First-principles data

Crystal  Space group  Functional  Shear modulus of elasticity [GPa]  Young's modulus E [GPa]  experiment
La4GaTe3  Cmmm  r2SCAN+rVV10  29  73  -
intermetallic Mn3Co  P4/mmm, #123  DFT-r2SCAN  72  176  -
calcium palladium silicide (Ca2Pd6Si)  R-3m, #166  DFT (LDA)  16  46  -
Cr4Ge2O9Cl2  P321, #150  r2SCAN+U+rVV10  26  63  -
tantalum zinc carbide (Ta13ZnC14)  R-3, #148  DFT-r2SCAN  219  536  -
Ni3SiP12  R-3, #148  DFT-r2SCAN  84  203  -
calcium yttrium oxide (Ca2Y2O5)  R-3m, #166  r2SCAN+rVV10  63  164  -
sodium hafnium molybdenum oxide (Na2HfMoO6)  P-31c, #163  DFT-r2SCAN  13  36  -
C40 TiSi2  P6222  DFT-PBEsol  124  293  TiSi2 (Fddd): shear modulus = 116.9 GPa (single crystal, Hill average of Nakamura's measured elastic constants), Young's modulus = 255.6 GPa (ceramic, 293 K, hot pressed, grain size 20-30 um)
hafnium vanadium silicide (HfVSi2)  Pbam, #55  DFT-r2SCAN  118  285  -
Ti5N6  Cmcm  DFT-r2SCAN  155  388  -
ordered GeTe0.2S1.8  P-4, #81  DFT-r2SCAN  15  37  -
AuAlO2  R-3m  DFT-r2SCAN  77  205  -
cesium rhodium aluminum arsenide (CsRh6Al4As2)  P4/mmm, #123  DFT-r2SCAN  55  134  -
NbSbO5  P21/c, #14  DFT-PBEsol  75  185  -
Li4Ca3Si2N6  P-1  DFT-r2SCAN  83  195  -